Computed values

| Compound | Space group | System | Theory | Remark | Result | measured |
|---|---|---|---|---|---|---|
| Y₄BiS₂ | Cmcm | (0 2 3) surface | r2SCAN meta-GGA | - | surface energy 0.90 J/m2 | - |
| Na₆Cu₉(PO₄)₈ | P1̄ | - | r²SCAN+U | - | volume 11.4 Å³/atom | volume = 11.40 Å³/atom (diffraction) |
| YPd₂Au₄ | I4/mmm | - | r2SCAN meta-GGA | - | shear modulus 35 GPa; Young's modulus 97 GPa | - |
| TlReO₄ | I4₁/a | - | an optimally tuned hybrid (PBE-based, with a spin-orbit correction) | - | theoretical excess of the least direct gap over the band gap, by the optimally tuned hybrid 0.06 eV | - |
| γ-Fe₂SiO₄ | Fd3̄m | - | HSE06, on the structure from r²SCAN+U | - | electronic permittivity 3.83 | Fe2SiO4 (Pnma): electronic permittivity = 3.55 (along c, 295 K, oscillator fit to polarized infrared reflectance) |
| Ca₃BiO₆ | R3̄ | (32̄1̄2) surface | r2SCAN meta-GGA | perhaps lowered by a distortion | surface energy 0.68 J/m2 | - |
| CaCuAs | Pnma | - | r2SCAN meta-GGA | - | formation energy -0.86 eV/atom | - |
| AcRh₆Sn₄ | P6̄m2 | (112̄1) surface | r2SCAN meta-GGA | - | surface energy 1.44 J/m2 | - |